[optB88-vdW] PdSe2 (Pa-3), Ni substituting for Pd, 1 in 8: electronic density of states near the Fermi level (within about 0.4 eV) = 0.588 states/eV per atom
[PET-OMat-S+D3(BJ) (machine-learned potential)] cesium sodium bromide (Cs2Na3Br5) (#12): ΔEf = -1.9 eV atom⁻¹
[SevenNet-0 (machine-learned potential)] bismuth aluminum gallium oxide (Bi4Al3GaO12) (#3): B0 = 82 GPa
[r²SCAN] Hf4Zr4Ir4CoNi3 (#215): volume = 17 Å³/atom
[r2SCAN+SOC] strontium yttrium platinum phosphide (SrYPt2P2) (#164), neutral missing yttrium atom (v_Y), 24 atoms per supercell, pure elements as reference (remark: doubtful: it includes the strain energy of another functional's geometry): E_form = 5.4 eV
[HSE06] Mg-Sc-Zr compound MgScZr2 (#25), (110) slab, thickness t = 7.7 Å: electronic density of states near the Fermi level (within about 0.2 eV) = 1.045 states/eV per atom
[GAM] Bi3Se3O (P63/m), (0001) surface, 15.1 Å film: electronic density of states near the Fermi level (within about 0.2 eV) = 0.435 states/eV per atom
[HSE06] Zr-Ti-Sn-Pb compound Zr3Ti3Sn2Pb (#189): electronic density of states near the Fermi level (within about 0.4 eV) = 0.479 states/eV per atom
[r²SCAN] Co3B (Pnma), (100) surface, 10.2 Å film: work function Φ = 4.5 eV
[HSE06] BeZn3SeS3 (R3m): Hill-averaged shear modulus GH = 38.90 GPa, VRH Young's modulus = 99.77 GPa, alloy formation enthalpy from the P-43m parent compounds BeZn3Se4 and BeZn3S4 = 8.489 meV/atom, VRH Poisson's ratio = 0.282, isotropic aggregate VP = 5.579 km/s, polycrystalline shear wave velocity = 3.073 km/s
[r²SCAN] Ag-Ga-Al compound AgGa4Al3 (#12), (010) slab, thickness t = 4.3 Å: work function Φ = 4.5 eV
[TM] copper platinum antimonide (CuPtSb) (#216), neutral missing platinum atom (v_Pt), 24 atoms per supercell, pure elements as reference (remark: doubtful: it includes the strain energy of another functional's geometry): E_form = 1.4 eV
[PBEsol+DMFT] HfFe4Pt (F-43m), Ta substituting for Hf, 1 in 4: largest screened d-shell local moment in the paramagnetic phase = 1.434 Bohr magnetons, instantaneous d-shell moment (maximum over sites) = 2.181 Bohr magnetons
[r²SCAN] LaNiO3 (R-3c): lattice parameter a = 5.427 angstrom, cell length c = 13.08 angstrom; vs experimental value: a = 3.84 Å (pseudocubic perovskite)
[r²SCAN] BaSi2 (P6/mmm), (10-11) surface, 17.3 Å film: mean nearest-neighbour distance = 2.705 angstrom, film thickness (nucleus to nucleus) = 15.53 angstrom, shortest interatomic distance d_min = 2.364 angstrom
[rSCAN] cubic STO, substitutional barium impurity at the strontium site (Ba_Sr), site fraction 1/8 (remark: doubtful: it includes the strain energy of another functional's geometry): substitution energy = 0.3 eV
[r²SCAN] CsPbIrH6 (P3m1): lattice parameter a = 5.155 angstrom, cell length c = 6.131 angstrom
[r2SCAN+D3(BJ)] In5GaSe6 (P3m1), Al substituting for In (site 2 of 5), 1 in 20: substitution energy = -0.3 eV
[r2SCAN+D3(BJ)-ATM] yttrium molybdenum oxide (Y6MoO12) (#148), substitutional phosphorus impurity at the oxygen site (P_O) (next to 4 Y), site fraction 1/36: net spin magnetisation per cell = 1 Bohr magnetons, maximum site-projected spin moment = 0.582 Bohr magnetons
[r²SCAN] Ca2Mg3Au2Ga (Cm), neutral Mg vacancy (next to 3 Au, 5 Ca and 4 Mg), 48-atom cell, from the pure elements: E_form = 1.4 eV
[r²SCAN] MnB2TiO6 (#148), neutral interstitial lithium atom (Li_i), 40 atoms per supercell, pure elements as reference (remark: doubtful: the run may have ended in a false, metastable or unconverged electronic or spin state): E_form = 0.1 eV
[HSE06] Ru-Ni compound RuNi5 (#59), (010) slab, thickness t = 15.0 Å: calculated bandgap = 0.0 eV
[LDA] indium bismuth telluride (InBi2Te4) (#166), neutral missing tellurium atom (v_Te) (3-fold site), 28-atom supercell: electronic density of states near the Fermi level (within about 0.4 eV) = 0.334 states/eV per atom
[LDA] Zn2SiO5 (#44), substitutional gallium impurity at the silicon site (Ga_Si), site fraction 1/4 (remark: doubtful: the moment doesn't fit the electron count, so bands are partly filled on this k-mesh): net spin magnetisation per cell = 0.599 Bohr magnetons, maximum site-projected spin moment = 0.238 Bohr magnetons
[HSE06] strontium calcium magnesium phosphide (SrCaMgP2), film, in (110) orientation,, about 8 Å thick, orientation given in the ordered crystal's axes, with mercury in place of the outermost calcium: ionization energy = 4.2 eV
[r²SCAN] Ag-In compound Ag7In3 (#12): volume = 19 Å³/atom
[r2SCAN+rVV10] Nb2WSe2Te4 (P3m1), neutral Nb vacancy (site 2 of 2), 36-atom cell, from the pure elements: E_form = 2.4 eV
[r²SCAN] Mg-Y-Ag compound MgY2Ag5 (#139), substitutional lanthanum impurity at the yttrium site (La_Y), site fraction 1/8: electronic density of states near the Fermi level (within about 0.4 eV) = 0.518 states/eV per atom
[r²SCAN] yttrium hafnium zirconium nitride (YHf2Zr3N6) (#2), neutral zirconium-on-hafnium antisite (Zr_Hf), 36 atoms per supercell, pure elements as reference: E_form = -0.1 eV
[r2SCAN+D3(BJ)] β-gallium nitride, substitutional silver impurity at the gallium site (Ag_Ga), site fraction 1/16: substitution energy = 6.1 eV
[r²SCAN] cesium silver niobium selenide (Cs2AgNbSe4) (#70): lattice parameter a = 6.138 angstrom, cell length b = 14.73 angstrom, cell length c = 25.60 angstrom; vs experimental value: a = 6.11 Å (on the paper's own axes)
[r2SCAN+SOC] palladium gallium telluride (Pd8GaTe2) (#2), (010) slab, thickness t = 12.0 Å (remark: doubtful: it includes the strain energy of another functional's geometry): specific surface energy = 0.9 J m⁻²